First-principles data

Hf5BSb3 in P63/mcm / r2SCAN meta-GGA / atomic volume: 19.4 Å³ per atom
Ta3NbS6 in P6322 / r2SCAN meta-GGA / atomic volume: 18.4 Å³ per atom
Ga2Ti6N in P-3m1 / r2SCAN meta-GGA / atomic volume: 14.8 Å³ per atom
Ti8CN3 in C2/m / r2SCAN meta-GGA / atomic volume: 12.6 Å³ per atom
FeRu2Si in Fm-3m / GGA-PBEsol / atomic volume: 12.4 Å³ per atom
HfGe2O6 in C2/c / r2SCAN meta-GGA / atomic volume: 14.0 Å³ per atom
CuAgF4 in P21/c / r²SCAN+U / atomic volume: 13.2 Å³ per atom
Li5Mg2Ag5 in C2/m / r2SCAN meta-GGA / atomic volume: 16.8 Å³ per atom
Pd12W in Im-3 / r2SCAN meta-GGA / atomic volume: 15.5 Å³ per atom
potassium hexafluorotantalate(V) in P42/mcm / r2SCAN meta-GGA / atomic volume: 16.8 Å³ per atom
BiPr2N in P4/nmm / r²SCAN+rVV10 / atomic volume: 26.6 Å³ per atom
TbSF in P4/nmm / r2SCAN meta-GGA / atomic volume: 16.3 Å³ per atom [lab value: volume = 16.55 Å³/atom (diffraction)]